Calculated properties

Crystal  Symmetry  Case  Theory  Remark  Volume [Å³/atom]  experiment
Hf2SnPtS8  P2/m  -0.8% uniaxial strain along [100]  PET-OMAD-S+D3(BJ) (machine-learned potential)  -  19.6  -
cobalt monoboride  Pnma  +0.8% biaxial strain in the (001) plane  PET-MAD-S 1.6 (machine-learned potential)  -  7.6  unstrained CoB (Pnma): volume = 7.86 Å³/atom (diffraction)
K2RbBiI6  Fm-3m  -  r2SCAN meta-GGA  -  54.5  -
Rb2Sn2O5  P4/mmm  -2.4% uniaxial strain along [100]  DFT (PBEsol)  -  16.5  -
NaLiSbNbO6  R3  -  SevenNet-l3i5+D3(BJ) (machine-learned potential)  -  11.3  -
Fe4SbAs  P4mm  -1.2% biaxial strain in the (110) plane  DFT (PBEsol)  -  13.4  -
HfTiVN3  P3m1  at 16 GPa  DFT (PBEsol)  -  9.3  -
In2GaAlS6  R3  -  DFT (PBEsol)  -  19.7  -
SiO2  P3121  at 9 GPa  MACE-MPA-0 (machine-learned potential)  -  11.3  SiO2 (P3221) at ambient pressure: volume = 12.56 Å³/atom (298 K, diffraction)
C3Si5  P3m1  -  DFT (PBE)  -  11.9  -
ordered W0.25Mo0.75S2  Pmm2  -1.2% biaxial strain in the (010) plane  GFN1-xTB (tight binding)  doubtful: it relaxed to a cell whose proportions differ from the given one's by over 8%  17.2  -
ordered AlP0.5As0.5  P-4m2  -  PET-OMAD-S+D3(BJ) (machine-learned potential)  -  21.1  -